Computed values

According to r²SCAN with HSE06 band edges, H_i in LiSi2N3 (Cmc2_1, orthorhombic) (in the growth that favours it most) has a formation energy in the +1 charge state with the Fermi level at the valence band maximum of -1.36 eV and a formation energy in the -1 charge state with the Fermi level at the valence band maximum of 6.34 eV.
At the HSE06 level, N_O in La4Al2O9 (P2_1/c, monoclinic) (site 4e at 0.06 0.74 0.88) shows a (+3/+2) thermodynamic transition level above the valence band edge of 1.08 eV, a (+3/+2) thermodynamic transition level below the conduction band edge of 4.64 eV, a (0/−1) thermodynamic transition level above the valence band edge of 2.21 eV and a (0/−1) thermodynamic transition level below the conduction band edge of 3.50 eV.
At the r²SCAN with HSE06 band edges level, H_i in LaPdSbO6 (P312, trigonal) shows a (+1/0) thermodynamic transition level above the valence band edge of 2.35 eV, a (+1/0) thermodynamic transition level below the conduction band edge of 1.20 eV, a (0/−1) thermodynamic transition level above the valence band edge of 3.10 eV and a (0/−1) thermodynamic transition level below the conduction band edge of 0.45 eV.
At the r2SCAN level, rhombohedral Cr2S3 (R-3) shows a calculated direct gap Eg^dir of 0.87 eV. In the lab, it shows a band gap of 0.98 eV (powder, UV-Vis absorption).
According to r²SCAN with HSE06 band edges, V_Zn in ordered AgCd0.5Zn1.5GaS4 (P1, triclinic) (site 1a at 0.49 0.83 0.76, in the growth that favours it most) (remark: further charges may be stable) has a formation energy in the +2 charge state with the Fermi level at the valence band maximum of 1.64 eV, a formation energy in the 0 charge state with the Fermi level at the valence band maximum of 2.43 eV, a formation energy in the -1 charge state with the Fermi level at the valence band maximum of 2.76 eV and a formation energy in the -2 charge state with the Fermi level at the valence band maximum of 3.76 eV.
According to r2SCAN, the (010) surface of Mn3Al2B2 (Cmmm, orthorhombic) (Mn-terminated, with Al beneath and, on the other side, Al-terminated, with Mn beneath) has a mean specific surface energy of 1.89 J m-2 and a mean direction-averaged surface stress (tensile positive) of 3.0 N/m.
At the r²SCAN+rVV10 with HSE06 band edges level, In_Sb in InSbS3 (Pnma, orthorhombic) shows a no. of unpaired electrons for defect charge +2 of 0.00, a no. of unpaired electrons for defect charge 0 of 0.00, a no. of unpaired electrons for defect charge -1 of 1 and a no. of unpaired electrons for defect charge -2 of 0.00.
At the r2SCAN level, the (0001) surface of Ti5CN4 (R-3m) (ending in half a plane of Ti over N, Ti, N and Ti) shows a directionally averaged tensile surface stress of 0.0 N/m.
At the r2SCAN level, the (0001) surface of Ca6GaN5 (P63/mcm) (ending in half a plane of Ca over GaN3, from the bulk band edges) (remark: The ionisation energy lies outside the usual range, so it may be wrong) shows an electron affinity χ of 0.62 eV.
At the r²SCAN with HSE06 band edges level, As on Ge's site in antifluorite Mg2Ge (Fm-3m) (in the growth that favours it most) shows a defect formation energy with EF halfway between the VBM and CBM of -0.01 eV.
At the HSE06 level, H_i-As_Si in zinc-blende Si0.5Ge0.5 (an ordered alloy) (remark: As_Si–H_i can rearrange into a lower defect) shows a binding energy (Fermi level at the valence band maximum, positive means attraction) of -0.36 eV.
According to r²SCAN+rVV10, the (011) surface of BaSnS3 (Pnma) (ending in S over Sn) has a surface formation energy of 0.58 J m-2.
According to HSE06, a native vanadium interstitial in dreyerite (BiVO4) (remark: further charges may be stable) has a (+2/+1) thermodynamic transition level above the valence band edge of 2.95 eV and a (+2/+1) thermodynamic transition level below the conduction band edge of 0.79 eV.
According to r2SCAN, the (100) surface of Mg3BN3 (P4/mmm, tetragonal) (terminated by a half-occupied layer of Mg2N, with MgBN2 beneath) has a surface formation energy of 1.27 J m-2.
According to r²SCAN with HSE06 band edges, Ce on Ca's site in Ca2LaNbO6 (Pc) (site 2a at 0.23 0.25 0.75) (remark: further charges may be stable) has a (+2/+1) thermodynamic transition level above the valence band edge of 3.49 eV and a (+2/+1) thermodynamic transition level below the conduction band edge of 1.61 eV.
At the RPA+ on r²SCAN's orbitals level, S diffusing interstitially in HfO2 (monoclinic, charge state +2) (remark: this method missed its lab check) shows a migration energy barrier Em within the (1 0 0) plane of 2.58 eV.
According to PBE0, Zr_Si-Ga_Si in α-quartz SiO2 has a (0/−1) thermodynamic transition level above the valence band edge of 2.05 eV.
At the r²SCAN+rVV10 with HSE06 band edges level, N_Se in Sb2Se3 (C2/m, monoclinic) (site 4i at 0.12 0 0.96) shows a (0/−1) thermodynamic transition level above the valence band edge of 0.00 eV and a (0/−1) thermodynamic transition level below the conduction band edge of 0.83 eV.
At the r²SCAN+rVV10 level, TlCl (Cmcm, orthorhombic) shows a vertical distance between the top and bottom atoms of a layer of 3.46 Å, an interlayer spacing in the crystal of 5.94 Å and a shortest interlayer contact distance d_min of 3.56 Å.
According to r²SCAN+rVV10, CaCdSbI (R-3m) has an E_exfol of 11.2 meV/Å², an exfoliation energy per atom of 26 meV/atom, a single-layer ionization energy (IE) of 5.03 eV and a depth of the monolayer conduction band minimum below the vacuum level of 3.90 eV.
At the DD-RSH-CAM level, interstitial Bi in Bi10Mo3O24 (C2) (remark: further charges may be stable) shows a (+5/+3) thermodynamic transition level above the valence band edge of 0.88 eV, a (+5/+3) thermodynamic transition level below the conduction band edge of 3.70 eV, a (+3/+1) thermodynamic transition level above the valence band edge of 2.85 eV, a (+3/+1) thermodynamic transition level below the conduction band edge of 1.73 eV, a (+1/−1) thermodynamic transition level above the valence band edge of 3.17 eV and a (+1/−1) thermodynamic transition level below the conduction band edge of 1.41 eV.
According to r²SCAN+rVV10, the (11-20) surface of Sc3AsTe3 (P6_3/m, hexagonal) (terminated by a half-occupied layer of As, with Sc beneath) has a surface formation energy of 0.69 J m-2.
According to r2SCAN, a self-trapped hole in BaAg2MgV2O8 (P-3) has a stabilisation energy of the self-trapped state of 0.67 eV, an Et − Ev of 1.68 eV, a structural distortion energy ΔE_dist of 1.01 eV and a barrier height for site-to-site hopping of 0.31 eV.
At the r²SCAN with HSE06 band edges level, In_Cu in Cu3In2GaSe6 (C2, monoclinic) (site 2b at 0 0.25 0.5, in the growth that favours it most) (remark: further charges may be stable) shows a formation energy in the +2 charge state with the Fermi level at the valence band maximum of -0.44 eV, a formation energy in the +1 charge state with the Fermi level at the valence band maximum of 0.48 eV and a formation energy in the 0 charge state with the Fermi level at the valence band maximum of 1.43 eV.